According to PET-OMAD-S+D3(BJ) (machine-learned potential), rock-salt CaS in Fm-3m (-0.75% biaxial strain in the (001) plane) has a cell volume per atom of 21.2 Å^3/atom. In experiments on unstrained CaS (Fm-3m), the volume is 23.03 Å³/atom (diffraction).
According to r2SCAN+D3(BJ), KN3 in R-3m (remark: doubtful: it includes the strain energy of another functional's geometry) has an E_form of -0.20 eV/atom. In the lab, KN3 (I4/mcm) shows a formation enthalpy of -1.4 kJ/mol (298 K).